DFT results

With GW (G0W0 from PBEsol), we obtain for trigonal BaMg2P2 (P-3m1) a calculated minimum direct band gap of 2.502 eV.
With PBEsol, we obtain for trigonal Al5GaN6 (P31m) a unit cell dimension a of 5.409 angstrom, a c-axis lattice parameter of 5.025 angstrom, a crystal density of 3.764 g/cm^3 and an average nearest-neighbor distance ⟨dNN⟩ of 1.895 angstrom.
With PBEsol, we obtain for trigonal PdCo (P-3m1) a DOS within ~0.2 eV of EF of 0.863 states/eV per atom, a mean Fermi speed of 3.720 10⁵ m/s, a spin polarization near the Fermi level of -57.33 % and a largest local magnetic moment (spin contribution) of 1.903 μ_B. As measured, Co0.5Pd0.5 (alloy, Fm-3m) has an ordered moment of 1.97 μB (for Co, magnetic diffuse neutron scattering).
Calculations on beta-Si3N4 with PBEsol yield a lowest optical phonon frequency at Γ (imaginary shown as negative) of 174.3 cm-1.
With LDA, we obtain for orthorhombic ordered Sn0.25Ge0.75S0.25Se0.75 (Pmm2) (external pressure of 4 GPa) a cell volume per atom of 20.6 Å^3/atom.
With PBEsol, we obtain for 4H-SiC (external pressure of 3 GPa) a unit cell dimension a of 3.065 angstrom, a c-axis lattice parameter of 10.03 angstrom, a crystal density of 3.264 g/cm^3, an average nearest-neighbor distance ⟨dNN⟩ of 1.876 angstrom, a minimum first-shell coordination distance d_min of C of 1.875 angstrom and a maximum distance from C to its first-shell neighbors of 1.886 angstrom. Experimentally, SiC (4-layer polytype, P63mc) at ambient pressure has a density of 3.21 g/cm³ (ceramic, sintered, mixed 4H/6H, powder with 0.6 wt% O). Experimentally, SiC (4H, P63mc) at ambient pressure has a = 3.073, c = 10.053 Å (300 K, X-ray diffraction).
With PBEsol, we obtain for tetragonal ordered HfSn0.25Ge0.25Si0.5O4 (P-4m2) (+1.6% [001] uniaxial strain) a cell volume per atom of 11.5 Å^3/atom.
With WC+SOC, we obtain for rock-salt PbTe (Fm-3m) (+1% uniaxial strain along [001]) a calculated bandgap energy of 0.23 eV. When unstrained PbTe (cubic, Fm-3m) is measured, the band gap is 0.31 eV (298 K).
With PBEsol, we obtain for monoclinic Hf2TiC3 (P2/m) (-1.2% biaxial strain parallel to (001)) (remark: doubtful) a ΔE vs. the undeformed cell of 5.731 meV atom⁻¹.
Calculations on YSeH (P-6m2) with PBE (remark: without LO-TO splitting) yield a maximum zone-center phonon frequency (no LO-TO splitting) of 1052 cm-1.
With PBEsol, we obtain for monoclinic Pb2Se2VO8Cl (P21) (external pressure of 6 GPa) (remark: doubtful) an orientationally averaged effective hole mass (harmonic average) of 4.670 m_e.
With HSE06@PBE, we obtain for trigonal ordered In0.5Al1.5BN3 (P3m1) a calculated minimum direct band gap of 2.072 eV.
Calculations on orthorhombic SnCSi2O8 (Immm) with PBE yield a calculated minimum direct band gap of 2.400 eV.
With PBE, we obtain for monoclinic ordered Zn0.5Cd0.5Cu2SiSe4 (Pm) a calculated minimum direct band gap of 0.483 eV.
With PBE0@PBE, we obtain for tetragonal GaAl2PAs2 (I-4m2) (+2% biaxial strain parallel to (001)) a calculated bandgap energy of 2.37 eV.
Calculations on trigonal Bi2Sb4Te9 (P-3m1) ((0001) in-plane biaxial strain of -4.5%, no out-of-plane cell relaxation) with HSE06 yield a calculated bandgap energy of 0.00 eV.
Calculations on alpha-quartz SiO2 (P3221) with non-SCC DFTB (tight binding) yield an E − E(P41212) of -1.77 meV atom⁻¹.
Calculations on monoclinic Ba2TeO5 (C2/c) with PW91 (remark: doubtful: it includes the strain energy of another functional's geometry) yield a formation energy from the elements of -2.08 eV per atom.
Calculations on orthorhombic ordered Zr0.75Ti0.25O2 (Amm2) (external pressure of 8 GPa) with LDA (remark: doubtful) yield an orientationally averaged effective hole mass (harmonic average) of 1.654 m_e.
Calculations on tetragonal Sr2LaTaO6 (P4/mmm) with CHGNet 0.3.0 (machine-learned potential) yield a cell volume per atom of 16.3 Å^3/atom.
Calculations on a sheet of Ca2CuO2Br2 (+2.4% biaxial strain in its plane) with PBEsol yield an average nearest-neighbor distance ⟨dNN⟩ of 2.381 angstrom, an out-of-plane distance between the outermost atoms of 5.847 angstrom, a minimum first-shell coordination distance d_min of Br of 2.923 angstrom and a maximum distance from Br to its first-shell neighbors of 3.097 angstrom.
Calculations on WC-type MoP with r²SCAN yield a DOS within ~0.2 eV of EF of 0.378 states/eV per atom and a mean Fermi speed of 6.363 10⁵ m/s.
With PBEsol, we obtain for orthorhombic Ta3Al5 (Pmmm) a DOS within ~0.2 eV of EF of 0.509 states/eV per atom.
Calculations on orthorhombic Pd3Nb2Se8 (Pbam) (external pressure of 6 GPa) with PBEsol (remark: doubtful: the gap is so narrow that the bands may be inverted) yield a CBM effective mass of 0.44 m_e.